formula & symmetry & system & measured & theory & remark & result \\
\hline
AgCuPt & F-43m & - & - & DFT (PBEsol) & doubtful & mean Fermi velocity 3.685 10⁵ m/s \\
TaRuRhAl & P4mm & - & - & WC & - & formation energy -0.68 eV/atom \\
ZrNbN & P3m1 & - & - & DFT (r2SCAN) & - & bulk modulus 212 GPa \\
AlCu2Ru & #216 & - & - & DFT (PBEsol) & - & lowest optical phonon at the zone centre (negative if imaginary) 174.2 cm⁻¹; electron-phonon coupling constant λ 0.165; electrons' mean free path at 300 K 15.69 nm \\
rock salt BaS & #225 & +1.5% biaxial strain parallel to (111) & unstrained BaS (NaCl type, Fm-3m): band gap 3.81 eV (single crystal, 2 K, indirect, X conduction band to Γ valence band) & PBE0 & - & calculated band gap 3.93 eV \\
zinc-blende GaAs & F-43m & at 3 GPa & GaAs (F-43m) at ambient pressure: volume 22.59 Å³/atom (diffraction) & DFT (PBE) & - & volume 22.7 Å³/atom \\
Ag2NbTa & #123 & - & - & DFT (r2SCAN) & - & lowest optical phonon at the zone centre (negative if imaginary) 91.48 cm⁻¹ \\
O4TiZr & #141 & - & O4TiZr (orthorhombic, Pbcn): density 5.15 g/cm³ (theoretical density from unit cell) & DFT (PBEsol) & - & density 4.605 g/cm³; mean distance to the nearest neighbour 1.850 Å; lattice constant a 6.791 Å; lattice constant c 6.352 Å; mean distance from the Ti site to its 4 nearest neighbours 1.798 Å \\